First-principles data

Mg5SiP2 [Cc]; r²SCAN+rVV10; computed band gap: 1.15 eV
Cr2WO7 [Cm]; r²SCAN; computed band gap: 0.00 eV
YCrNbO6 [P2/c]; r²SCAN+U; computed band gap: 0.00 eV
YB3O6 (yttrium metaborate) [C2/c]; HSE06; computed band gap: 7.49 eV
BaY2SnSe6 [Ima2]; r²SCAN; computed band gap: 0.71 eV
LaNdMn2As2Te2 [P21/m]; HSE06 (remark: 4f levels left out); computed band gap: 0.63 eV
InAs (indium arsenide); HSE06; computed band gap: 0.43 eV; vs measured: band gap = 0.36 eV
Rb4MoS5 [P21]; HSE06; computed band gap: 1.03 eV
RbBF4 (rubidium tetrafluoroborate) [Pnma]; DD-RSH-CAM with spin-orbit coupling; computed band gap: 15.52 eV
NaAgFe2S4 [Pc]; HSE06; computed band gap: 2.24 eV
Ba2GaSe3 [P21/c]; r²SCAN; computed band gap: 2.43 eV
Al3SbTe3 [R3m]; HSE06; computed band gap: 1.43 eV
FePdSbO5 [P2/m]; r²SCAN+U+rVV10; computed band gap: 0.11 eV
Ag2BeSiO4 [I-4]; HSE06; computed band gap: 2.65 eV
GeMoO4 [C2/m]; HSE06; computed band gap: 1.33 eV
MgSc2ZrO6 [R3]; r²SCANh; computed band gap: 5.99 eV
Cu2GaO4 [Imma]; r²SCAN+U; computed band gap: 0.21 eV
Fe3AsO6 [R-3]; r²SCAN+U; computed band gap: 1.46 eV
ilmenite-type CuVO3 [R-3]; r²SCAN+U; computed band gap: 0.72 eV
Ba4Lu2O4(O2)3 [P-1]; HSE06; computed band gap: 4.66 eV
Li3LaAs2 [P-3m1]; HSE06; computed band gap: 0.86 eV
Cu2MnWTe5 [P3]; HSE06; computed band gap: 0.00 eV
Pt3Cr3Te4 [Cmmm]; r²SCAN; computed band gap: 0.00 eV
Mo3C2H [P-6m2]; r²SCAN; computed band gap: 0.00 eV